Computed values

According to PBEsol+DMFT, TaNb2WS8 (P-6m2) has a calculated band-gap energy of 0.00 eV.
According to DFT (PBEsol), beta-magnesium pyrovanadate (+3% (001) biaxial strain, out-of-plane dimension fixed) (remark: doubtful) has a reciprocal of the direction-averaged inverse hole effective mass of 2.998 mₑ.
At the DFT (r2SCAN) level, NaAgS (Cmme) (remark: doubtful: it includes the strain energy of another functional's geometry) shows a formation energy of -0.73 eV/atom.
At the hybrid DFT (HSE06) level, MgScAlTe4 (I-4) (under uniaxial strain of -0.5% in the [110] direction) shows a conduction-band effective mass of 0.50 mₑ.
At the DFT (r2SCAN) level, Ti2Si (I4/mcm) shows a density of 4.432 g/cm^3, an avg. NN distance r_NN of 2.574 Å, a cell length a of 6.141 Å, a c lattice constant of 4.920 Å and a ⟨d⟩ from the Ti site to its 5 NNs of 2.640 Å.
At the DFT (PBEsol) level, Ta7Mo (I4/mmm) shows a volume per atom of 17.3 Å³ per atom.
According to hybrid DFT (HSE06), ZrNi2Si2 (I4/mmm) ((001) plane strained biaxially by -1%) has an electronic density of states near the Fermi level (within about 0.2 eV) of 0.376 states/eV per atom, a strain energy of 1.877 meV atom⁻¹ and a direction-averaged in-plane stress σ_ip (positive for tension) of -2.365 GPa.
At the DFT (r2SCAN) level, MoRh6Sn (P4/mmm) ((001) plane strained biaxially by +2%) shows a strain perpendicular to the (001) plane of -1.974 %.
According to PET-OMat-S (machine-learned potential), La6MoO12 (R-3) has an elastic constant C44 of 52.70 GPa, a Poisson's ratio from the Hill-averaged bulk and shear moduli of 0.305, a longitudinal wave velocity of the polycrystalline aggregate of 5.618 km s⁻¹, a transverse wave speed c_T in a polycrystalline solid of 2.974 km s⁻¹ and a θ_D^el of 391.2 K.
At the DFT (r2SCAN) level, YAu4Ag2 (I4/mmm) shows a volume per atom of 19.4 Å³ per atom.
According to PET-OMat-S (machine-learned potential), Sc2RuRhCo4C2 (I4/mmm) (remark: without LO-TO splitting) has a highest optical phonon frequency at Γ of 724 cm⁻¹.
At the DFT (LDA) level, AgNiCuAl (Pmmm) shows a formation energy of -0.19 eV/atom.
According to LDA (VWN), VNb2CN2 (P-3m1) has an electronic density of states near the Fermi level (within about 0.2 eV) of 0.609 states/eV per atom.
According to hybrid DFT (HSE06), Sc2Co3Al (P63/mmc) (remark: doubtful: a missing or small moment may come from starting with too little spin, or none) has an elastic constant C33 of 263.2 GPa and an elastic constant C44 of 35.27 GPa.
At the GFN1-xTB (tight binding) level, W2MoS6 (P-6m2) (remark: doubtful: it relaxed to a cell whose proportions differ from the given one's by over 8%) shows a volume per atom of 17.6 Å³ per atom.
At the HSE06+D3(BJ) level, PtN2O2 (R-3m) (under uniaxial strain of -2.4% in the [1-100] direction) shows a calculated band-gap energy of 3.29 eV.
According to hybrid DFT (HSE06), Zr4BN3 (Pm-3m) (at p = 6 GPa) has a calculated band-gap energy of 0.00 eV.
According to DFT (PBEsol), KTl2TaSe4 (I-42m) has a calculated band-gap energy of 1.96 eV.
Experimentally, LiO (P63/mmc) has a = 3.142, c = 7.65 Å (experimental geometry quoted from Föppl) and a density of 2.26 g/cm³. At the DFT (PBEsol) level, hexagonal dilithium peroxide (P63/mmc) shows a cell length a of 3.125 Å, a c lattice constant of 7.558 Å, a density of 2.383 g/cm^3 and an avg. NN distance r_NN of 1.787 Å.
At the DFT (PBEsol) level, Ta4PtCu3Al4 (Amm2) (at p = 10 GPa) shows a volume per atom of 13.9 Å³ per atom.
According to hybrid DFT (HSE06), Y2MnNi4As3 (P-4m2) (lattice fixed to that of Y2MnNi4P3) has a calculated band-gap energy of 0.00 eV.
At the DFT (r2SCAN) level, InGaPSb (P2221) (+3% (001) biaxial strain, out-of-plane dimension fixed) shows an avg. NN distance r_NN of 2.581 Å, a min. Sb–1NN distance of 2.693 Å and a maximum distance from Sb to its first-shell neighbors of 2.807 Å.
At the PET-OMat-S (machine-learned potential) level, wolfram (W) (Im-3m) shows an E − E(Pm-3n) of -114.0 meV atom⁻¹.
At the HSEsol level, TaTi2Se6 (C2/m) (-3.6% (001) biaxial strain, out-of-plane dimension fixed) shows a calculated band-gap energy of 0.00 eV.